Computed values

Within PBE, the (100) facet of SrCdGeTe<sub>4</sub> [#111] (4.2 Å film) is found to have a calculated minimum direct band gap of 1.433 eV.
Neutral antisite S on the Pt sublattice (S<sub>Pt</sub>) in SnPtS<sub>4</sub> [#10] (under -2.25% of biaxial strain in the (001) plane ({10-10} on the underlying hexagonal axes), 24-atom cell) was studied in HSE06@PBE, where its calculated largest gap near E<sub>F</sub> equals 1.376 eV and its calculated electronic gap between occupied and empty levels equals 1.376 eV.
Within MS2, the (010) facet of ordered Ga<sub>0.5</sub>Al<sub>0.5</sub>As [#8] (6.0 Å film) (remark: doubtful: it includes the strain energy of another functional's geometry) is found to have an E<sub>surf</sub> of 0.84 J/m2.
Within EAM (force field), the (001) facet of bcc iron [#229] (5.7 Å film) is found to have an E<sub>surf</sub> of 1.78 J/m2. Experiment gives Fe (bcc, Im-3m) a mean surface energy of 2.1 J/m².
A S dopant on a N site (S<sub>N</sub>) (next to 3 Mg and 2 Sn) in magnesium tin nitride [#187] (1 in 16) was studied in PET-OMat-S (machine-learned potential), where its substitution energy equals -0.34 eV.
Na2LiRh3O6 [C2/m] was studied in PBE, where its calculated largest gap near E<sub>F</sub> equals 1.224 eV and its calculated electronic gap between occupied and empty levels equals 1.224 eV.
The (100) facet of orthorhombic cobalt monophosphide (7.5 Å film) was studied in LDA, where its work function φ equals 5.11 eV.
The (100) facet of strontium monosilicide [#63] (9.4 Å film) was studied in LDA, where its work function φ equals 3.36 eV.
A free-standing 2D crystal of GeBi<sub>2</sub>Te<sub>4</sub> [#160] (1 layer) was studied in LDA, where its E<sub>form</sub> equals -0.10 eV/atom.
Within PET-OMAD-S (machine-learned potential), neutral antisite Ti on the Zn sublattice (Ti<sub>Zn</sub>) in L12 TiZn<sub>3</sub> (32-atom cell, Ti-rich) is found to have a defect formation energy of 0.15 eV.
The (001) facet of InGaAlN<sub>3</sub> [#4] (9.8 Å film) was studied in PET-OMAD-S+D3(BJ) (machine-learned potential), where its E<sub>surf</sub> equals 2.42 J/m2.
Within r2SCAN, the (010) surface of W2C [Pbcn] (6.0 Å film) is found to have an E<sub>surf</sub> of 3.29 J/m2.
A neutral vanadium vacancy (Vac<sub>V</sub>) in MnVC<sub>2</sub> [#187] (36-atom cell) was studied in PBEsol, where its D(E) averaged from about 0.4 eV below to about 0.4 eV above E<sub>F</sub> equals 0.408 states/eV per atom.
Within PBEsol, P substituting for O (next to 2 Ir and 1 Ru) in RuIrO4 [Cmmm] (under -1.5% of biaxial strain in the (100) plane ({110} on the underlying tetragonal axes), 1 in 16) is found to have a substitution energy of 3.10 eV.
Within HSE06@PBE, the (100) facet of tetragonal zirconia (14.3 Å film) (remark: doubtful: the cells may differ in a second way, such as a distortion that only some of them made, so their differences needn't come from the stated change) is found to have a calculated minimum direct band gap of 5.477 eV. In the lab, ZrO2 (tetragonal, P42/nmc) shows a smallest direct gap of 5.87 eV (film, nanostructure, 5 nm layers in Al2O3 nanolaminate, Al2O3 absorption subtracted, optical transmission and reflection).
Within PBE, the (10-10) facet of delta-AuSn (7.6 Å film) is found to have an E<sub>surf</sub> of 0.53 J/m2.
The (110) facet of ordered NaBr<sub>0.5</sub>Cl<sub>0.5</sub> [#123] (8.7 Å film) was studied in PBEsol, where its E<sub>surf</sub> equals 0.14 J/m2.
A neutral O vacancy (4-fold site) in Ba2LaNbO6 [C2/m] (40-atom cell, from the pure elements) was studied in r2SCAN+D3(BJ)-ATM (remark: doubtful: it includes the strain energy of another functional's geometry), where its defect formation energy equals 6.77 eV.
A free-standing 2D crystal of tetradymite-type Bi<sub>2</sub>Se<sub>2</sub>Te (1 layer) was studied in r2SCAN+D3(BJ), where its calculated E<sub>g</sub> equals 1.48 eV. In the lab, bulk Bi2Se2Te (alloy, R-3m) shows a band gap of 0.25 eV (ARPES at 10-80 K).
TiIrO<sub>4</sub> [#65] was studied in PBE, where its frequency of the lowest Γ-point optical mode (negative values denote imaginary frequencies) equals -115.4 cm^-1.
The (110) surface of BaMg2Tl [Fm-3m] (5.4 Å film) was studied in r2SCAN, where its work function φ equals 2.29 eV.
A free-standing 2D crystal of γ-indium monoselenide [#160] (2 layers) was studied in LDA, where its cleavage energy equals 0.17 J/m2.
Within r2SCAN, the (010) facet of TaNbAsP [#7] (9.6 Å film) is found to have an E<sub>surf</sub> of 1.97 J/m2.
Within r2SCAN, the (11-20) facet of HfNb<sub>2</sub>VC<sub>4</sub> [#160] (4.7 Å film) (remark: doubtful: it includes the strain energy of another functional's geometry) is found to have an E<sub>surf</sub> of 3.41 J/m2.
Within r2SCAN+rVV10, a free-standing 2D crystal of carbon [#69] (1 layer) is found to have a work function φ of 4.26 eV. In experiments on C (P63/mmc), the work function is 4.8 eV (film, 7 layers, Kelvin probe force microscopy in ultra-high vacuum).
The (100) facet of AuGa [#62] (9.3 Å film) was studied in r2SCAN, where its work function φ equals 4.40 eV.
InGaSbAs [Pm] was studied in PBE, where its average distance between Sb and its 4 nearest neighbours equals 2.751 angstrom and its average distance between As and its 4 nearest neighbours equals 2.631 angstrom.
Within r2SCAN, a free-standing 2D crystal of CuZnAsBr [#160] (1 layer) (remark: doubtful: it includes the strain energy of another functional's geometry) is found to have an E<sub>form</sub> of -0.27 eV/atom.
Within PBE, the (010) facet of CuGaSeTe [#9] (8.3 Å film) is found to have an E<sub>surf</sub> of 0.29 J/m2.
Within WC, Ti<sub>3</sub>Co<sub>2</sub>NiSi<sub>3</sub> [#38] (remark: doubtful: it includes the strain energy of another functional's geometry) is found to have an E<sub>form</sub> of -0.84 eV/atom.
A (111) film of ThTl3 (about 11 Å thick, with La for the outermost Th) was studied in PBEsol (remark: doubtful), where its work function φ equals 3.64 eV.
Within PBE, the (10-10) surface of Al5GaAs6 [P31m] (18.2 Å film) is found to have an average nearest-neighbor distance of 2.462 angstrom, a film thickness t from the outermost nuclear positions of 16.59 angstrom and a shortest interatomic distance of 2.417 angstrom.